1. Cs2Ag2TiS4 (P42/mcm), geometry optimized at the r²SCAN+rVV10 level: LAK calculated band gap Eg 1.90 eV; vs expt.: optical gap 2.44 eV (at an unstated temperature, from optical measurements)
2. CuNb3O8 (P21/c), on the r2SCAN structure: HSE06 calculated band gap Eg 1.76 eV; vs expt.: band gap 1.3 eV (300 K)
3. pyrite-type OsTe2: BLYP volume 24.1 Å^3/atom; vs expt.: volume 21.81 Å³/atom (diffraction)
4. α-Cs3Sb2Cl9 (P321): HSEsol calculated direct gap Eg^dir 3.00 eV; vs expt.: Cs3Sb2Cl9 (orthorhombic beta phase, Pnma): optical gap 2.86 eV (UV-vis absorption)
5. xenotime-type LuPO4: MS2 K0 165 GPa; vs expt.: bulk modulus 169.3 GPa (Hill average of elastic constants measured by Brillouin scattering)
6. Heusler Fe2VSn: RPBE lattice constant a 6.078 angstrom; vs expt.: a = 5.959 Å (diffraction)
7. perovskite KCoF3 (Pm-3m), on the r2SCAN+U structure: r²SCAN+U with independent particles and HSE06's gap, at 589 nm refractive index n 1.51, linear birefringence 0.00208; vs expt.: refractive index 1.468 (powder, at 589 nm, grain immersion)
8. ScNi (Pm-3m): PET-OMATPES (a learned potential that was trained on r²SCAN), at its own relaxed structure and not DFT's formation energy from the elements -0.45 eV per atom; vs expt.: formation enthalpy -89.3 kJ/mol (give or take 0.024, by direct synthesis calorimetry)
9. rock-salt BaS (Fm-3m), on the r2SCAN+rVV10 structure: an optimally tuned hybrid with spin-orbit coupling calculated band gap Eg 3.88 eV; vs expt.: band gap 3.78 eV (rock salt, indirect)
10. CsCl-type GdRh: PET-OMat (a learned potential that was trained on PBE), at its own relaxed structure and not DFT's volume 20.8 Å^3/atom; vs expt.: volume 20.27 Å³/atom (diffraction)
11. half-Heusler YNiSb: r²SCAN0 volume 20.9 Å^3/atom; vs expt.: volume 20.96 Å³/atom (diffraction)
12. tetragonal BiOCl (P4/nmm): PBE0 volume 19.7 Å^3/atom; vs expt.: volume 18.59 Å³/atom (diffraction)